Q: What does r²SCAN+U give for NiCoF$_5$ in Cc, monoclinic?
A: The density ρ is 4.49 g/cc and the energy above the convex hull of competing phases is 54 meV atom⁻¹.

Q: What does rev-vdW-DF2 give for Pt$_2$PI in P$\bar{4}$m2, tetragonal?
A: The calculated energy band gap is 0.00 eV.

Task: estimate the r²SCAN+rVV10 result for CsAuCl$_2$ in P4/mmm, tetragonal.
Answer: density ρ 4.47 g/cc and cohesive energy of the solid 3.09 eV/atom

Task: estimate the r²SCAN+U result for NaTl2MoF6 in Fm-3m (remark: the magnetic order is undecided).
Answer: total magnetic moment per atom 0.30 μB/atom

Task: estimate the derived from a Pourbaix diagram (r²SCAN+U, with tabulated energies of ions and oxides) result for MnSnO$_4$ in P$\bar{4}$2$_1$m, tetragonal.
Answer: highest energy above the Pourbaix hull per Mn atom at pH 0 for potentials from 1.23 to 1.8 V 0.98 eV

Task: estimate the r2SCAN result for TiCo$_2$Si$_2$ in I4/mmm, tetragonal.
Answer: formation energy from the elements -0.54 eV/atom

Task: estimate the PBE result for Sr2CuTaO6 in R-3.
Answer: V/N 12.6 Å^3/atom

Q: What does r2SCAN give for AcNbO$_4$ in I4$_1$/a, tetragonal?
A: The formation energy from the elements is -3.42 eV/atom.

Task: estimate the r2SCAN result for Li7Sn2 in Imma.
Answer: calculated energy band gap 0.00 eV

Q: What does LDA give for YPt4Cd in F-43m (compare: elements)?
A: The V$_0$ (LDA) is 17.28 Å^3/atom and the energy of formation ΔE$_f$ (DFT-LDA) is -0.813 eV/atom.

Task: estimate the HSE06 with 14% exact exchange result for FeO in C2/c, monoclinic (share: 14).
Answer: HSE06 gap at a Fock exchange fraction of 14% 0.72 eV

Task: estimate the PBEsol result for Rb2Tl8S5 in P1.
Answer: V/N 29.7 Å^3/atom

Q: What does r²SCAN+rVV10 give for La2Os2Be2I in I4/mmm?
A: The V/N is 22.6 Å^3/atom.

Task: estimate the r²SCAN+rVV10 result for Hg$_2$CdTe$_3$ in R3m, rhombohedral.
Answer: V/N 34.7 Å^3/atom

Task: estimate the HSEsol result for CsYHgTe$_3$ in Cmcm, orthorhombic.
Answer: V/N 36.4 Å^3/atom

Q: What does r2SCAN give for WNiIr$_2$ in Pmma, orthorhombic?
A: The V/N is 13.6 Å^3/atom.

Task: estimate the HSE06 result for TiO$_2$ in Fd$\bar{3}$m, cubic.
Answer: calculated energy band gap 5.00 eV
In experiments on TiO2 (phase not stated), the band gap is 3.05 eV (at T above 800 K).

Q: What does PBEsol against the same mixture give for Sr$_2$Hf$_2$Ta$_2$O$_{11}$ in P$\bar{1}$, triclinic (compare: mixture)?
A: The ΔE vs. competing-phase mixture (PBEsol) is 25 meV atom⁻¹.

Task: estimate the the free ion's multiplets result for EuBiO$_4$ in C2/c, monoclinic.
Answer: effective magnetic moment of the free f ion at 300 K 3.1 μB

Task: estimate the r²SCAN+rVV10 result for RhTeI in C2/m, monoclinic.
Answer: energy of exfoliation 18.0 meV Å⁻²

Q: What does r²SCAN+rVV10 give for PbS$_2$O$_7$ in P$\bar{1}$, triclinic?
A: The density ρ is 4.65 g/cc, the energy above the convex hull of competing phases is 23 meV atom⁻¹ and the cohesive energy of the solid is 4.37 eV/atom.

Task: estimate the HSE06 result for Cs$_2$HfO$_3$ in Cmcm, orthorhombic.
Answer: calculated minimum direct energy gap 5.45 eV

Task: estimate the r²SCAN+rVV10 result for PtClF in P2$_1$, monoclinic.
Answer: density ρ 7.49 g/cc, energy above the convex hull of competing phases 51 meV atom⁻¹ and cohesive energy of the solid 3.64 eV/atom

Task: estimate the r²SCAN+U result for RbFeF$_4$ in I4$_1$/a, tetragonal.
Answer: site magnetic moment (max.) 3.89 μB, volume magnetization μ$_{0M}$ 0.00 T and min(E$_{non}$-FM) − E$_{FM}$ -2 meV per magnetic atom

Q: What does HSEsol give for NaLi2Bi in Fm-3m?
A: The calculated minimum direct energy gap is 1.19 eV, the density ρ is 4.99 g/cc and the energy above the convex hull of competing phases is -15 meV atom⁻¹.

Q: What does r2SCAN give for Tl$_2$BaI$_4$ in Cmmm, orthorhombic?
A: The density ρ is 4.96 g/cc, the energy above the convex hull of competing phases is 28 meV atom⁻¹ and the cohesive energy of the solid is 2.90 eV/atom.

Q: What does r2SCAN give for Lu2Rh2O7 in Fd-3m?
A: The V/N is 11.4 Å^3/atom.

Q: What does r²SCANh give for LuSBr in Pmmn, orthorhombic?
A: The formation energy from the elements is -2.29 eV/atom.

Q: What does r2SCAN give for AlBN2 in Pna21?
A: The shear modulus G is 192 GPa and the Young's modulus of elasticity is 468 GPa.

Task: estimate the r2SCAN result for HfMn$_3$Rh$_4$ in Cmmm, orthorhombic.
Answer: V/N 14.8 Å^3/atom

Q: What does r²SCAN+rVV10 give for KLa$_2$CuTe$_6$ in C2/c, monoclinic?
A: The density ρ is 5.65 g/cc, the energy above the convex hull of competing phases is 43 meV atom⁻¹ and the cohesive energy of the solid is 4.04 eV/atom.

Q: What does r²SCAN+U+rVV10 give for Rb$_2$CrSnCl$_6$ in I4/mmm, tetragonal?
A: The formation energy from the elements is -1.64 eV/atom.